pyrophanite (MnTiO3) (R-3) by PBEsol => lattice constant a 5.089 Å, cell length c 14.14 Å, D_calc 4.739 g/cm3, average nearest-neighbor distance 1.925 Å, shortest Mn nearest-neighbour distance 2.065 Å, longest Mn–X distance (X = first-shell neighbor) 2.213 Å; vs measured: a = 5.137 Å (ilmenite, 298 K), density = 4.54 g/cm³ (pyrophanite, specific gravity of mineral)
ordered Zr0.25Ti0.75O2 (Cmmm) by PBE => average volume per atom 11.3 Å3/atom
O1-NiO2, -1% (0001) biaxial strain by PBE+D3(BJ) (remark: without LO-TO splitting) => ω_max(Γ) 641 cm⁻¹
IrCo2 (Immm), +4.5% biaxial strain in the (010) plane by PBE => longest Co–X distance (X = first-shell neighbor) 2.777 Å, strain along the (010) plane normal -4.625 %
YSc2N3 (C2/m), +1.5% uniaxial strain along [010], other dimensions held by LDA => average nearest-neighbor distance 2.257 Å, shortest Sc nearest-neighbour distance 2.231 Å, longest Sc–X distance (X = first-shell neighbor) 2.303 Å
SiGe2N4 (P2_1/m) by PBEsol => calculated band gap E_g 2.76 eV
Ba3VAlO6 (C2/c) by PBE+U => lattice constant a 8.745 Å, unit cell dimension b 10.30 Å, cell length c 7.766 Å, cell angle beta (conventional cell) 94.90 deg
CuAlO2 (P4mm) by PBE => average volume per atom 11.1 Å3/atom; vs measured: CuAlO2 (R-3m): volume = 10.04 Å³/atom (diffraction)
Mg2TiGeO6 (R3) by BLYP => average electron effective mass 1.30 m₀
rutile-type ZrO2, (100) biaxial strain, ε_∥ = +2.4%, ε_⊥ = 0 by HSE06@PBE => calculated lowest direct band-gap energy E_dir 5.372 eV; vs measured: unstrained ZrO2 (monoclinic, P21/c): smallest direct gap = 5.3 eV (electron energy loss spectroscopy)
AlB7N8 (Pmm2), under 1 GPa pressure by PBE+D3(BJ) => average volume per atom 9.4 Å3/atom
CoCdSb2S2 (Pm), -1% (001) biaxial strain by LDA => longest Cd–X distance (X = first-shell neighbor) 2.885 Å, strain along the (001) plane normal 0.818 %
V3MoO6 (R3) by r2SCAN (remark: doubtful) => D_calc 5.576 g/cm3, average nearest-neighbor distance 1.973 Å, lattice constant a 4.974 Å, cell length c 14.38 Å, average distance from the V site to its 6 nearest neighbors 2.016 Å
ZrHfN2 (P4/mmm) by PBEsol => bulk elastic modulus 281 GPa
Al4PN3 (P-43m) by PBE => empirical-model Hv 12.69 GPa, longitudinal wave speed c_L in a polycrystal 9.477 km s⁻¹, isotropic aggregate V_S 5.375 km s⁻¹, Debye temperature from elastic constants 758.4 K
α-cristobalite-like CO2, +1.5% [001] uniaxial strain by PBE => average electron effective mass 0.99 m₀